DFT results

* PdPt<sub>2</sub>S<sub>6</sub> (space group No. 156), temperature: 300: r2SCAN+rVV10 highest directional κ<sub>L</sub> at 300 K (r2SCAN+vdW) 115.2 W/(m K), κ<sub>lat</sub> along the lowest-conductivity axis (T = 300 K, BTE, r²SCAN) 1.01 W/(m K), lattice thermal conductivity anisotropy κ<sub>max</sub>/κ<sub>min</sub> at 300 K (dispersion-corrected r2SCAN) 113.6, lattice contribution to the thermal conductivity at 300 K (directional average, single isotope per element, r2SCAN + BTE) 82.90 W/(m K), four-phonon contribution to the total scattering rate of heat-carrying phonons at 300 K (BTE, r2SCAN) 6 %, phonon mean free path at 50% cumulative lattice thermal conductivity at 300 K (BTE, r2SCAN) 195.9 nm
* Li<sub>2</sub>Si<sub>3</sub>O<sub>7</sub> (space group No. 36): r2SCAN+rVV10 volume per atom 12 Å³ per atom [measured: Li2Si3O7 (Pbcm): volume = 11.95 Å³/atom (298 K, diffraction)]
* NaLi<sub>2</sub>Al<sub>3</sub>F<sub>12</sub> (space group No. 15): r2SCAN, of the electrons alone, at long wavelengths refractive index anisotropy (Δn) 0.010, index of refraction (n) 1.296
* LaCdSn<sub>2</sub> (space group No. 123): r²SCAN DOS at E<sub>F</sub> 0.53 per eV per atom
* Nb<sub>5</sub>Ga<sub>3</sub> (space group No. 140): r²SCAN width of the photon-energy interval showing hyperbolic behaviour 0.00 eV, CIE 1976 a,b chroma 1, L* colour parameter 78, redness (a*) -1, b* component in CIE L*a*b* color space -1, lowest plasma energy E<sub>p</sub> over electric-field directions 2.07 eV
* Li<sub>2</sub>TeO<sub>4</sub> (space group No. 65): r²SCAN formation energy from the elements -1.6 eV per atom
* Na<sub>2</sub>Al<sub>2</sub>O(BO<sub>3</sub>)<sub>2</sub> (space group No. 163): r²SCAN clamped-ion dielectric permittivity ε(∞) 2.39, minimum optical vibrational frequency -67 cm⁻¹, maximum zone-center phonon frequency with LO-TO splitting 1413 cm⁻¹
* Rb<sub>2</sub>TiWO<sub>6</sub> (space group No. 160): r²SCAN crystallographic density D<sub>x</sub> 6.30 g/cm^3, signed distance to the hull of all other phases (positive above) 110 meV per atom, cohesive energy 5.67 eV per atom